Task: estimate the r²SCAN+D3(BJ) result for tetragonal Ca2SbTaO6 (I4/m).
Answer: atomic volume 13.5 Å3/atom

Task: estimate the HSE06@PBE result for LaNbO4 (P21/c).
Answer: calculated bandgap energy 4.00 eV
In experiments on LaNbO4 (C2/c), the optical gap is 4.35 eV (from a fit that allows for excitons, at an unstated temperature, by diffuse reflectance, on a powder).

Task: estimate the PBEsol result for orthorhombic ordered Ga0.2Al0.8As (Imm2).
Answer: atomic volume 22.9 Å3/atom

Q: What does SevenNet-0 (machine-learned potential) give for hexagonal Ti3Co3GeSi2 (P-6)?
A: The enthalpy of formation is -0.78 eV/atom.

Q: What does HSEsol give for rhombohedral Sn2WSiO8 (R3m) (at 0.5 GPa)?
A: The calculated smallest direct gap is 3.417 eV.

Q: What does revPBE give for tetragonal HfAu2 (I4/mmm)?
A: The atomic volume is 19.0 Å3/atom.

Task: estimate the LDA result for In2TeS (Ama2) (at 4 GPa).
Answer: atomic volume 24.0 Å3/atom

Q: What does MACE-MPA-0 (machine-learned potential) give for trigonal La2YLuO6 (P3m1) (remark: without LO-TO splitting)?
A: The maximum zone-center phonon frequency (no LO-TO splitting) is 569 cm⁻¹.

Task: estimate the rSCAN result for orthorhombic VNiAg (Imm2) (remark: doubtful: it includes the strain energy of another functional's geometry).
Answer: enthalpy of formation 0.21 eV/atom

Q: What does PBE give for beta-quartz GeO2 (P6222)?
A: The theoretical density is 3.435 g/cm³, the unit-cell parameter a is 5.427 Å and the c-axis lattice parameter is 5.948 Å.
In the lab, GeO2 (amorphous) shows a density of 3600 kg/m³.

Q: What does MACE-MPA-0 (machine-learned potential) give for orthorhombic BaPb2Zr3O9 (Amm2)?
A: The softest optical mode frequency at q = 0 (negative if unstable) is -35.67 cm⁻¹.

Q: What does PW91 give for tetragonal TiVZn6 (P4/mmm)?
A: The calculated bandgap energy is 0.00 eV.

Q: What does PBEsol give for HfMoN2 (P-6m2) (at 3 GPa)?
A: The electronic density of states near the Fermi level (within about 0.2 eV) is 0.277 states/eV per atom and the avg. Fermi velocity vF is 2.552 10⁵ m/s.

Task: estimate the PBEsol result for hexagonal MgScPtSi (P63mc) (-3% uniaxial strain along [1-100]).
Answer: ⟨ε⊥⟩ 0.981 %

Task: estimate the PBE+D3(BJ) result for WS2 (P63/mmc) (-1% biaxial strain in the (0001) plane).
Answer: atomic volume 17.1 Å3/atom
In the lab, unstrained WS2 (P63/mmc) shows a volume of 17.68 Å³/atom (diffraction).

Task: estimate the PBE result for Au (Fm-3m).
Answer: atomic volume 17.9 Å3/atom
Experiment gives Au (Fm-3m) a volume of 16.96 Å³/atom (diffraction).

Task: estimate the r²SCAN+SOC result for orthorhombic GeSi2O6 (C222) (+3.6% biaxial strain in the (100) plane, other dimensions held).
Answer: calculated smallest direct gap 4.889 eV

Q: What does PBEsol give for tetragonal BaPbZr2O6 (P4/mmm)?
A: The enthalpy of formation is -2.96 eV/atom.

Task: estimate the PBE+D3(BJ) result for Ga4TeSe2S (R3m).
Answer: enthalpy of formation -0.50 eV/atom

Q: What does PET-OMAD-S+D3(BJ) (machine-learned potential) give for CdZn7S8 (P3m1) (+3.6% shear strain between [0001] and [1-100])?
A: The strain energy per atom is 1.994 meV per atom and the τ_shear is 0.924 GPa.

Task: estimate the MACE-MPA-0 (machine-learned potential) result for cubic SrPbTi2O6 (Fm-3m) (-1% biaxial strain in the (001) plane).
Answer: atomic volume 12.3 Å3/atom

Task: estimate the PBEsol result for rhombohedral ZnHfO3 (R3c) (-2% biaxial strain in the (11-20) plane).
Answer: calculated smallest direct gap 3.537 eV

Task: estimate the r2SCAN result for hexagonal VB2 (-1% biaxial strain in the (0001) plane).
Answer: atomic volume 7.7 Å3/atom
Experimentally, unstrained VB2 (P6/mmm) has a volume of 7.82 Å³/atom (diffraction).

Task: estimate the LDA result for TiSnSe4 (P2/m) (at 4 GPa).
Answer: calculated bandgap energy 0.00 eV

Task: estimate the PBEsol result for rhombohedral TlGaSSe (R3m).
Answer: enthalpy of formation -0.46 eV/atom

Task: estimate the LDA result for Ge5C3 (Pmm2).
Answer: atomic volume 13.5 Å3/atom

Task: estimate the r2SCAN result for rhombohedral CrRuPt2Cd2 (R3m) (remark: doubtful).
Answer: electronic density of states near the Fermi level (within about 0.2 eV) 0.739 states/eV per atom and spin polarisation of the electronic states near the Fermi level 1.83 %

Task: estimate the SevenNet-l3i5 (machine-learned potential) result for triclinic BaPb2As2O8 (P1) (+1% biaxial strain in the (010) plane).
Answer: atomic volume 16.5 Å3/atom

Task: estimate the WC result for LaTiO2Se (P4/mmm) (on the lattice of LaTiO2S).
Answer: electronic density of states near the Fermi level (within about 0.2 eV) 0.367 states/eV per atom

Q: What does PBE give for rhombohedral LaYAl2O6 (R32) (+0.5% uniaxial strain along [0001])?
A: The atomic volume is 10.9 Å3/atom.

Q: What does PBE give for hexagonal SiC (P63/mmc)?
A: The enthalpy of formation is 0.51 eV/atom.
Experiment gives SiC (cubic, beta, F-43m) a formation enthalpy of -65.3 kJ/mol (298.15 K).

Task: estimate the LDA result for monoclinic ordered NbAs0.25P0.75 (C2).
Answer: electronic density of states near the Fermi level (within about 0.4 eV) 0.272 states/eV per atom